Computed values

In the lab, BaNi2Si2 (Cmcm) shows a volume of 19.70 Å³/atom (diffraction). r²SCAN+rVV10 gives BaNi2Si2 (I4/mmm) a mean atomic volume of 19 Å3/atom.

DFT (PBE) predicts that cubic PdCu₇ (Im3̄m) has a mean atomic volume of 13 Å3/atom.

r2SCAN meta-GGA predicts that RaNiSi (C2/m) has a mean atomic volume of 27 Å3/atom.

r²SCAN+rVV10 gives rhombohedral LiSr₄N₂I₃ (R3̄m) a mean atomic volume of 26 Å3/atom.

r2SCAN meta-GGA predicts that tetragonal Ca₂Pd₂H (I4/mmm) has a mean atomic volume of 18 Å3/atom.

r²SCAN+rVV10 gives cubic Pt₃Ga₇ (Im3̄m) a mean atomic volume of 17 Å3/atom.

r²SCAN+U gives monoclinic CuCr₂O₇ (C2/c) a mean atomic volume of 14 Å3/atom.

DFT (PBE) gives tetragonal KPt₂Ge₂ (I4/mmm) a mean atomic volume of 23 Å3/atom.